Simulation summary

Formula & Space group & Case & measured & Theory & Calculated band gap [eV] \\
\hline
monoclinic Pt2 Se6 Ti1 & C2/m, no. 12 & lattice fixed to that of SnPt$_{2}$Se$_{6}$ & - & HSE06+D3(BJ) & 0.62 \\
tetragonal Na6 Nb1 P1 S8 & P$\bar{4}$m2, no. 115 & - & - & HSE06 & 3.78 \\
trigonal Bi1 Cl1 S1 & P3m1, no. 156 & - & Bi1 Cl1 S1 (SbSI type, Pnma): band gap = 1.89 eV & HSE06+D3(BJ) & 2.34 \\
InGaAl8As4Sb6 & Pm & - & - & B1WC & 0.76 \\
O1-NiO$_{2}$ & - & -1.6% uniaxial strain parallel to [1$\bar{1}$00] & - & PBEsol0 & 3.50 \\
NbFeNi & Pma2 & - & - & r2SCAN & 0.00 \\
L12 CrPd$_{3}$ & - & - & - & WC & 0.00 \\
trigonal Mo1 Nb1 S6 W1 & P3m1, no. 156 & +1.5% uniaxial strain parallel to [11$\bar{2}$0] & - & HSE06+D3(BJ) & 0.00 \\
wurtzite BeO & P63mc & +1.8% shear strain between [11-20] and [1-100] & unstrained BeO (P63mc): band gap = 10.59 eV (ground-state structure, not zinc-blende; at Γ) & TASK & 9.98 \\
monoclinic ordered AgScTe$_{1.5}$Se$_{0.5}$ & Pc, no. 7 & lattice fixed to that of Ag$_{2}$In$_{2}$Te$_{3}$Se & - & r2SCAN0 & 3.26 \\
tetragonal Ag1 Cu1 F2 S2 Sr2 & P$\bar{4}$m2, no. 115 & - & - & HSE06 & 2.48 \\
tetragonal Ba1 S4 Sr1 Ti1 & I4mm, no. 107 & lattice fixed to that of BaSrZrS$_{4}$ & - & TASK & 0.49 \\
monoclinic Cu$_{2}$SiS$_{3}$ & - & under 5 GPa pressure & Cu2SiS3 (Cc) at ambient pressure: band gap = 2.56 eV (powder) & r2SCAN0 & 3.60 \\
rhombohedral As3 B7 Sb4 & R3, no. 146 & (0001) in-plane biaxial strain of -1.2% & - & HSE06 & 1.44 \\
Ba2SeH2 & I4/mmm & - & - & WC & 1.92 \\
CaCo2As2 & I4/mmm & - & - & HSE06 & 0.00 \\